compound	symmetry	case	functional	remark	result	experimental value
rhombohedral Mo$_3$NbTi$_2$	R$\bar{3}$m	-	DFT-r2SCAN	-	bulk modulus B$_0$ 188 GPa	-
NaLiZnS2	P3m1	-	B3PW91	-	calculated band gap E$_g$ 3.4 eV	NaLiZnS2 (alloy, P-3m1): band gap = 3.41 eV (UV-Vis transmission)
tetragonal SnAlAgTe$_4$	I$\bar{4}$	-	MACE-MPA-0 (machine-learned potential)	-	formation energy from the elements -0.3 eV/atom	-
Cs4Se2TeS3	Cc	P1 order with 38% unlike pairs	PET-MAD-S 1.6 (machine-learned potential)	doubtful: a label or description may not fit the structure that was computed	formation energy from the elements -1.0 eV/atom	-
monoclinic VZrHfTe$_6$	Cm	alternating spin-up and spin-down (010) planes	HSEsol	-	calculated band gap E$_g$ 0.0 eV	-
Ru2Co2Ni	I4mm	-	MGGAC	doubtful	magnetic moment 1.0 μB per atom	-
orthorhombic NbZrCN	Pmma	biaxially strained by +1% in the (001) plane	SevenNet-0 (machine-learned potential)	-	strain energy per atom 3.223 meV atom⁻¹; ⟨σ$_∥$⟩ (tension positive) 4.334 GPa	-
cubic In$_2$O	Fd$\bar{3}$m	-	DFT-PBEsol	-	cell volume per atom 59 Å^3/atom	-
cubic VSi	P2$_1$3	-	OFR2	-	cell volume per atom 13 Å^3/atom	-
trigonal Zn$_4$Hg$_2$S$_3$Se$_3$	P3m1	-	Stillinger-Weber (force field)	-	elastic modulus C$_{44}$ 25.30 GPa; Hill-averaged Poisson ratio 0.330; longitudinal sound velocity v$_l$ (polycrystalline) 4.302 km/s; S-wave velocity of the polycrystalline material 2.168 km/s; Debye temperature from elastic constants 254.4 K	-
hexagonal Pt$_3$Ta$_4$	P6/mmm	-	EAM (force field)	-	cell volume per atom 17 Å^3/atom	-
Cu2ZnGeS3Te	P1	P1 order with 42% unlike pairs	PET-OMat-S (machine-learned potential)	-	shear modulus (VRH average) 29.06 GPa; VRH Young's modulus 75.47 GPa; max. Γ phonon freq. (computed cell) 343.3 1/cm; energy relative to the ordered Cm structure 5.560 meV atom⁻¹; Hill-averaged Poisson ratio 0.299; longitudinal sound velocity v$_l$ (polycrystalline) 4.583 km/s	-